Computed values

HfZrO3Te, sheet, +2% uniaxial strain along a shortest lattice vector, other dimensions held by PBE -> calculated band gap 0.79 eV
MgZrO3 [#140] by PBE -> volume 12.7 Å³/atom
Ca2PI [#166] by PBE -> static dielectric constant 13.0
w-BN, -1% biaxial strain in the (11-20) plane by PET-OMat-S (machine-learned potential) -> volume 5.9 Å³/atom; vs lab value: unstrained BN (F-43m): volume = 5.91 Å³/atom (diffraction)